Formula & Space group & Case & experimental value & Functional & Remark & Highest zone-center phonon frequency [cm⁻¹] \\
\hline
WTaS8 & P422 & - & - & DFT (PBE) & without LO-TO splitting & 340 \\
rock salt indium(III) nitride & Fm-3m & - & InN (F-43m): highest zone-centre phonon = 457 cm⁻¹ (film, Raman scattering) & PET-OMat-S (machine-learned potential) & without LO-TO splitting & 257 \\
Zn2Cd2S3Se & P3m1 & ε_biax = +3% in the (0001) plane, all other strains zero & - & Stillinger-Weber (force field) & without LO-TO splitting & 418 \\
Al2CuNi & P4/mmm & biaxial ε∥ = -1%, (100) plane & - & DFT (PBEsol) & without LO-TO splitting & 365 \\
NiCuFe2 & P3m1 & - & - & MACE-MPA-0 (machine-learned potential) & without LO-TO splitting & 240 \\
AuBe & Pm-3m & - & - & DFT (PBE) & without LO-TO splitting & 254 \\
L10 ZnPt & - & - & - & DFT (PBE) & without LO-TO splitting & 190 \\
Li2TaSbO6 & R-3 & - & - & DFT (PBEsol) & without LO-TO splitting & 849 \\
Y2ScGaN4 & R-3m & on the lattice of Y2ScInN4 & - & MACE-MPA-0 (machine-learned potential) & without LO-TO splitting & 529 \\
LiLaPbP2 & Pmmm & - & - & DFT (PBEsol) & without LO-TO splitting & 374 \\
ZrSi7C8 & P3m1 & - & - & r2SCAN meta-GGA & without LO-TO splitting & 932 \\
AlLaS3 & I-4m2 & - & - & PBE+D3(BJ) & without LO-TO splitting & 416 \\
ZnMgO2 & Pm & - & - & DFT (PBEsol) & without LO-TO splitting & 595 \\
CoAlCu2 & P4mm & - & - & EAM (force field) & doubtful: it relaxed to a cell whose proportions differ from the given one's by over 8%; without LO-TO splitting & 284 \\
TaLaSr2O6 & P4/mmm & - & - & SevenNet-0 (machine-learned potential) & without LO-TO splitting & 792 \\
SnAuNi2 & F-43m & - & - & WC & without LO-TO splitting & 196 \\
AlGa5N6 & R3 & - & - & DFT (PBEsol) & without LO-TO splitting & 686 \\
V3NbO8 & Cmmm & - & - & MACE-MPA-0 (machine-learned potential) & without LO-TO splitting & 723 \\
VMo2Ta3C6 & Pm & - & - & SevenNet-0 (machine-learned potential) & without LO-TO splitting & 608 \\
α-mercuric sulfide & - & ε_biax = -2.25% in the (10-10) plane, all other strains zero & unstrained HgS (cinnabar, P3121): highest zone-centre phonon = 347.6 cm⁻¹ (powder, Raman spectroscopy) & PET-MAD-S 1.6+D3(BJ) (machine-learned potential) & without LO-TO splitting & 340 \\
TaInSr2O6 & I4/m & keeping the Sr2GaTaO6 lattice & - & DFT (PBEsol) & without LO-TO splitting & 922 \\
ZnMg2SSe2 & I-4m2 & - & - & DFT (PBE) & without LO-TO splitting & 327 \\
Sn3SiO8 & R-3 & - & - & DFT (PBE) & without LO-TO splitting & 686 \\
Ge2CO2 & I-4m2 & biaxial ε∥ = -1%, (001) plane & - & PBE+D3(BJ) & without LO-TO splitting & 790 \\
alpha-sodium hydroxide & Cmcm & - & - & DFT (PBE) & without LO-TO splitting & 3716 \\
ZnMgTe2 & P-4m2 & - & - & PET-MAD-S 1.6 (machine-learned potential) & without LO-TO splitting & 276 \\
SiGe & P3m1 & - & Si0.5Ge0.5 (diamond-type random alloy, Fd-3m): highest zone-centre phonon = 490 cm⁻¹ (film, 300 K, Raman scattering) & DFT (PBEsol) & without LO-TO splitting & 469 \\
TiZrCa2O6 & P4/mmm & - & - & rigid-ion Morse (force field) & without LO-TO splitting & 1025 \\
Mg4Se3S5 & P1 & - & - & MACE-MPA-0 (machine-learned potential) & without LO-TO splitting & 440 \\
Mo4W3 & R3m & - & - & PET-OMat-S (machine-learned potential) & without LO-TO splitting & 215 \\
Ag5Ge2 & R-3m & - & - & MACE-MPA-0 (machine-learned potential) & without LO-TO splitting & 152 \\
spinel zinc silicate & - & - & - & DFT (PBEsol) & without LO-TO splitting & 804 \\